Computed values

monoclinic Ag6S2HCl in C2; DFT (PBEsol) (remark: doubtful); mean NN distance: 2.205 Å; lattice constant a: 6.842 Å
trigonal ZrPtSe4 in P-3m1, -3% strain along the [11-20] axis, no transverse cell relaxation; GFN1-xTB (tight binding) (remark: doubtful: it relaxed to a cell whose proportions differ from the given one's by over 8%); D(E) averaged from about 0.2 eV below to about 0.2 eV above E_F: 0.383 states/eV per atom; strain energy E_s: 6.473 meV/atom; σ (uniaxial, tension positive): -3.295 GPa
cubic LiPbTiH6 in F-43m, biaxially strained by -2% in the (001) plane; DFT (PBE); density: 4.375 g/cm^3; mean NN distance: 1.914 Å; smallest first-neighbour distance of lithium: 1.843 Å; maximum distance from Li to its first-shell neighbors: 1.948 Å; strain along the (001) plane normal: 1.381 %
hexagonal CdZnSe2 in P63mc, +3% (0001) biaxial strain, out-of-plane dimension fixed; vdW-DF-C09; computed electronic band gap: 0.71 eV; vs experiment: unstrained CdZnSe2 (alloy, F-43m): band gap = 2.1 eV (experimental value quoted from Adachi's 2009 compilation)
trigonal RbIn3Se2 in P-3m1, at the lattice parameters of RbAu3Se2; DFT (PBEsol); D(E) averaged from about 0.2 eV below to about 0.2 eV above E_F: 0.618 states/eV per atom
cubic BaTiO3 in Pm-3m, +1.2% biaxial strain in the (001) plane; PW91 (remark: doubtful); hole effective mass (harmonic mean over directions): 1.217 m₀
CdI2-type CoBr2, AFM, alternating (0001) planes; DFT-LDA; mean atomic volume: 20.2 Å3/atom
monoclinic ScGaO3 in C2/m; r2SCAN meta-GGA (remark: doubtful); hole effective mass (harmonic mean over directions): 1.417 m₀
marcasite-type FeSe2 in Pnnm, biaxially strained by +2% in the (010) plane; WC; wavenumber of the lowest-lying optical phonon at the Brillouin zone centre (negative if imaginary): 146.0 cm⁻¹
fluorite-type AuAl2, [111] axis strained uniaxially by -0.5%; optB88-vdW (remark: without LO-TO splitting); top zone-centre optical mode: 248 cm⁻¹
layered LiNbO2, biaxially strained by +0.5% in the (11-20) plane; DFT (PBEsol); strain energy E_s: 0.368 meV/atom; half-trace of the in-plane stress tensor (compression negative): 1.776 GPa
orthorhombic LiScZr2 in Pmm2, pressurized to 6 GPa; DFT (PBEsol); D(E) averaged from about 0.2 eV below to about 0.2 eV above E_F: 1.115 states/eV per atom